KTlF2 (P21/c) was studied in r²SCAN+rVV10, where its average volume per atom equals 20 Å3/atom.
AlN (Aem2, orthorhombic) was studied in DFT-r2SCAN, where its average volume per atom equals 11 Å3/atom. When AlN (P63mc) is measured, the volume is 10.43 Å³/atom (diffraction).
RbPb2F5 (I4/mcm) was studied in DFT-HSE06, where its calculated Eg^dir equals 5.26 eV.
Within r²SCAN+rVV10, BiIO₆ (P312, trigonal) is found to have a ΔEf of -0.4 eV/atom.
Within r²SCAN+rVV10, CuAu-ordered CuInTe₂ (P4̄m2, tetragonal) is found to have a ΔEf of -0.3 eV/atom. Measurements on CuInTe2 (I-42d) find a formation enthalpy of -107.1 kJ/mol.
HgCl₂ (C2/m, monoclinic) was studied in r²SCAN+D4, where its average volume per atom equals 28 Å3/atom. In experiments on HgCl2 (Pnma), the volume is 27.37 Å³/atom (diffraction).
half-Heusler FeTiTe(331) (spin polarization neglected) was studied in r²SCAN+rVV10 (remark: may be polar), where its surface formation energy equals 2.0 J m-2.
Within DFT-HSE06, Al₃BPN₃ (P3m1, trigonal) is found to have a calculated Eg^dir of 2.45 eV.
PbTi(BO3)2 (R-3) was studied in r²SCAN+rVV10, where its ΔEf equals -2.6 eV/atom.
Er₂Ni₂I (Cmmm, orthorhombic) was studied in DFT-r2SCAN (remark: 4f levels left out), where its calculated band-gap energy equals 0.0 eV.
Ge on As's site in CsAsO2 (Pbcm) was studied in r²SCAN, against HSE06's band edges, where its donor ionization energy ΔED from the conduction band edge equals 3.94 eV, its acceptor energy level EA measured from the top of the valence band equals 2.20 eV, its min(ET − EV, EC − ET) for the deepest defect level equals 2.20 eV and its classical carrier capture barrier ΔEb equals 0.59 eV.
K2HfF6 (P-3m1) was studied in DFT-r2SCAN, where its ΔEf equals -3.7 eV/atom.
Within DFT-HSE06, Cu₂HfBr₆ (R3̄, rhombohedral) is found to have a calculated Eg^dir of 3.31 eV.
NaZr₄Se₅ (R3m, rhombohedral) was studied in DFT-r2SCAN, where its FM stabilisation energy against the most favourable competing order equals 0.0 meV per magnetic atom.
Within DFT-HSE06, ScAl2N3 (Cmc21) is found to have a calculated band-gap energy of 4.2 eV.
a Σ5(210) boundary in copper decorated with oxygen and yttrium was studied in our DFT code (PBE), where its interface separation work (W_sep) equals 1.49 J m-2, its GB segregation energy equals -2.48 eV per solute and its GB excess volume equals 1.38 Å.
Within DFT-HSE06, LiNbO3-type PbZnO₃ is found to have a calculated band-gap energy of 1.2 eV.
Within DFT-r2SCAN, VOs2Be (Fm-3m) is found to have a ΔEf of -0.3 eV/atom.
Within our DFT code (PBE-D4), SiO₂ of ATO topology with 3 –CF₂– bridging units is found to have a bulk modulus B of 23.9 GPa, an ε(0) of 3.81 and a binding energy Eb of adsorbed H₂O of 32.1 kJ/mol.
UCoSb₂(001) (P4/nmm, tetragonal) was studied in RPBE, where its ΔE_H (RPBE) equals 0.41 eV, its energy of adsorption of CO (GGA-RPBE) equals -0.81 eV and its RPBE adsorption energy of H relative to that of CO equals 1.22 eV.
Ta₃N₄H (P3̄m1, trigonal) (spin polarization neglected) was studied in r²SCAN+rVV10, where its density equals 12.20 g/cc, its atomisation energy per atom equals 6.76 eV/atom and its electronic density of states at the Fermi level N(EF) equals 0.315 per eV per atom.
ThCu2P2 (P-3m1) was studied in DFT-r2SCAN, where its density equals 7.75 g/cc and its atomisation energy per atom equals 4.98 eV/atom.
Within our DFT code (PBEsol), Si: silicon with 5 H added, structure dc1624 is found to have an energy relative to the starting structure of -1.04 eV.
Within the study of a defect (r²SCAN, against HSE06's band edges), a Li substitutional on Mg in MgAlH₅ (C222₁, orthorhombic) is found to have a mid-gap defect formation energy in the most favourable chemical-potential limit of 1.35 eV.
Within DFT-HSE06, Rb₂ZrO₃ (Cmcm, orthorhombic) is found to have a calculated Eg^dir of 5.24 eV.
Within DFT-r2SCAN, defect chalcopyrite ZnGa2S4 (I-4) is found to have a high-frequency dielectric constant ε∞ (r2SCAN) of 5.62.
Within DFT-PBE, LiPd₂Pb(110) (Fm3̄m, cubic) is found to have a surface formation energy of 0.7 J m-2.
Within VASP (HSE06 on PBE+U geometries), Al₁₆Ga₁₆In₄N₃₆ containing the Ca–O defect complex is found to have a defect level (VBM = 0) of 0.4360 eV, a hole capture barrier height of 2.24e-05 eV, a log₁₀ of the hole capture rate constant of -7.60 cm³/s and a photoluminescence energy of 2.70 eV.
BAs, doped with 10^19.42 cm⁻³ Be, grown at 775 °C with anion share 0.5 and 10^−3 bar of hydrogen, annealed at 575 °C was studied in HSE (25% exact exchange, 33% in cubic BN) defect energies in mass action, where its log₁₀(p/cm⁻³) equals 19.42 and its thermodynamic supersaturation equals 0.324 eV.
Na4MgGe2Se6 (C2) was studied in r²SCAN+rVV10, where its magnetic moment equals 0.0 Bohr magnetons per atom.
Within DFT-r2SCAN, Zn₃H₄Te₃ (R3̄c, rhombohedral) is found to have a calculated Eg^dir of 1.64 eV.
Mg10Os4SiH24 (I4/m) was studied in DFT-r2SCAN, where its average volume per atom equals 9 Å3/atom.